Simulation summary

Boltzmann equation in r2SCAN gives orthorhombic barium yttrium oxide (BaY2O4) in Pnma, No. 62 a proportion of κL due to wave-like phonon tunnelling at 300 K (Boltzmann equation, r2SCAN) of 7.13 %, a lattice thermal conductivity anisotropy ratio κ_max/κ_min at 300 K (BTE, r2SCAN) of 2.55, a r2SCAN BTE phonon thermal conductivity κph in the direction of poorest heat conduction at 300 K of 3.39 W/mK, a r2SCAN average phonon linewidth-to-frequency ratio at 300 K of 2.1 % and a direction-averaged lattice contribution to the thermal conductivity at 300 K from Boltzmann transport theory at the r2SCAN level of 5.34 W/mK. In experiments on it, the thermal conductivity is 3.1 W/(m K) (orthorhombic, 298 K).
Boltzmann equation in r2SCAN predicts that triclinic TmSbO4 in P-1, No. 2 has a proportion of κL due to wave-like phonon tunnelling at 300 K (Boltzmann equation, r2SCAN) of 7.28 %, a lattice thermal conductivity anisotropy ratio κ_max/κ_min at 300 K (BTE, r2SCAN) of 1.48, a r2SCAN phonon thermal conductivity κph in the direction of poorest heat conduction at 300 K of 3.67 W/mK, a mean relative spectral width of the phonon modes at 300 K from Boltzmann transport theory at the r²SCAN level of 1.46 % and a direction-averaged lattice contribution to the thermal conductivity at 300 K from Boltzmann transport theory at the r2SCAN level of 4.68 W/mK.
Boltzmann equation in r2SCAN predicts that orthorhombic Mg2GeSiN4 in Pmn21, No. 31 has a proportion of κL due to wave-like phonon tunnelling at 300 K (Boltzmann equation, r2SCAN) of 0.37 %, a lattice thermal conductivity anisotropy ratio κ_max/κ_min at 300 K (BTE, r2SCAN) of 1.67, a r2SCAN BTE phonon thermal conductivity κph in the direction of poorest heat conduction at 300 K of 44.95 W/mK, a mean relative spectral width of the phonon modes at 300 K from Boltzmann transport theory at the r²SCAN level of 0.41 %, a direction-averaged lattice contribution to the thermal conductivity at 300 K from Boltzmann transport theory at the r2SCAN level of 63.48 W/mK and a direction-averaged κL (r2SCAN, 300 K, 20 nm grains) of 9.54 W/mK.
Boltzmann equation in r2SCAN predicts that NbCoSn half-Heusler has a proportion of κL due to wave-like phonon tunnelling at 300 K (Boltzmann equation, r2SCAN) of 0.53 %, a lattice thermal conductivity anisotropy ratio κ_max/κ_min at 300 K (BTE, r2SCAN) of 1.00, a r2SCAN BTE phonon thermal conductivity κph in the direction of poorest heat conduction at 300 K of 22.62 W/mK, a mean relative spectral width of the phonon modes at 300 K from Boltzmann transport theory at the r²SCAN level of 0.57 % and a direction-averaged lattice contribution to the thermal conductivity at 300 K from Boltzmann transport theory at the r2SCAN level of 22.62 W/mK. Experiment gives it a thermal conductivity of 9.8 W/(m K) (polycrystal, 323 K, less the electrons' part, laser flash).